Crystal & Symmetry & System & Functional & Remark & Result & experiment \\
\hline
chalcopyrite ZnSiSb2 & - & - & r2SCAN meta-GGA & - & mean electron effective mass 0.16 m_e & - \\
ScGeO & P4/nmm & - & optB86b-vdW & - & volume 14.4 Å³/atom & - \\
MoO3 & Cc & - & PET-MAD-S 1.6 (machine-learned potential) & - & lowest optical phonon at the zone centre (negative if imaginary) 92.18 cm⁻¹ & - \\
Ba2Ca2BiTe2Br & I4/mmm & - & r²SCAN+D4+SOC & - & hole mass (harmonic mean over directions) 0.249 m_e & - \\
Mg3ZnGe2O8 & P-3m1 & - & SCAN+rVV10 & - & mean electron effective mass 0.34 m_e & - \\
HgTl2Cl2 & I4/mmm & - & OFR2 & - & mean electron effective mass 0.34 m_e & - \\
Ga5NSb4 & Cm & - & DFT (PBEsol) & - & formation energy -0.03 eV/atom & - \\
zincblende zinc telluride & - & uniaxial [111] strain of -0.8% & HSE06 hybrid DFT & - & calculated smallest direct gap 2.224 eV & unstrained ZnTe (F-43m): band gap 2.26 eV \\
NbPtMo2Se8 & Pmm2 & - & r²SCAN+D3(BJ) & - & density of states within about 0.4 eV of the Fermi level 0.532 states/eV per atom & - \\
LiAuO2 & Cmcm & - & r2SCAN meta-GGA & - & mean electron effective mass 0.86 m_e & - \\
Sr2AlNbO6 (strontium aluminum niobate) & Fm-3m & uniaxial [111] strain of +4.5% & TASK & - & calculated band gap 3.75 eV & - \\
YMoN3 & Cmcm & - & r²SCAN+SOC & - & formation energy -1.11 eV/atom & - \\
SnSi4 & C2/m & - & DFT-LDA & - & volume 22.1 Å³/atom & - \\
NbAsS & Immm & +3% axial strain along [001] at fixed cross-section & HSE06 hybrid DFT & - & calculated band gap 0.00 eV & - \\
BaPtGe3 & I4mm & - & r2SCAN meta-GGA & - & phonon-limited resistivity at 300 K 21.0 μΩ cm & - \\
CdZn5SSe5 & Cm & +1.2% [001]/[010] shear strain & DFT-LDA & - & energy relative to the unstrained cell 0.250 meV/atom; shear stress 0.301 GPa & - \\
V5Ga & P2/m & - & r2SCAN meta-GGA & - & density 6.699 g/cm³; mean distance to the nearest neighbour 2.525 Å; mean distance from Ga to its 14 nearest neighbours 2.784 Å & - \\
Pb3ZnSTe3 & R3m & - & r2SCAN meta-GGA & - & calculated smallest direct gap 1.389 eV & - \\
B2 ruthenium monoaluminide & Pm-3m & - & r2SCAN meta-GGA & - & Poisson's ratio (Hill average) 0.275; longitudinal speed of sound in a polycrystal 6.891 km/s; transverse speed of sound in a polycrystal 3.842 km/s; elastic Debye temperature 537.9 K & Poisson's ratio 0.28 (polycrystal, experimental column of Table 8) \\
rhombohedral LaGaO3 & R-3c & -3% uniaxial strain along [0001], other dimensions held & HSE06+BSE & - & refractive index at 589 nm with excitons 2.173 & - \\
NaMgSb & P4/nmm & - & r2SCAN meta-GGA & - & formation energy -0.65 eV/atom & - \\
InGaSb2 & Cm & - & r2SCAN meta-GGA & - & formation energy -0.21 eV/atom & - \\
Ba3HfTi2P6 & C2/m & - & HSE06 hybrid DFT & - & density of states within about 0.4 eV of the Fermi level 0.144 states/eV per atom; highest zone-centre vibration of the computed cell 326.6 cm⁻¹; energy of mixing from BaTiP2 and BaHfP2 in the R-3m structure 9.758 meV/atom & - \\
Sr3CaO4 & Pm-3m & - & SevenNet-0 (machine-learned potential) & - & formation energy -2.79 eV/atom & - \\
Ag3InSnBi & R3 & - & HSE06 hybrid DFT & - & volume 22.8 Å³/atom & - \\
AuCoP & F-43m & - & HSE06 hybrid DFT & - & volume 15.7 Å³/atom & - \\
YLu3Sb2Te2 & Cm & - & HISS & - & calculated band gap 0.00 eV & - \\
In5AlP2As4 & R3 & - & DFT-LDA & - & volume 25.7 Å³/atom & - \\
Cu5Ge & R32 & +1.6% biaxial strain in the (0001) plane & DFT-LDA & - & density of states within about 0.2 eV of the Fermi level 0.289 states/eV per atom; energy relative to the unstrained cell 5.376 meV/atom; mean in-plane stress, positive in tension 4.200 GPa & - \\
SrZrO2Se & P4mm & - & TASK & doubtful & hole mass (harmonic mean over directions) 1.051 m_e & - \\
HgCd5Se2Te4 & P3m1 & - & PET-OMat-S (machine-learned potential) & - & volume 34.2 Å³/atom & - \\
Li6YLuBi4 & C2/m & - & r2SCAN meta-GGA & - & mean distance from the Bi site to its 10 nearest neighbours 3.063 Å & - \\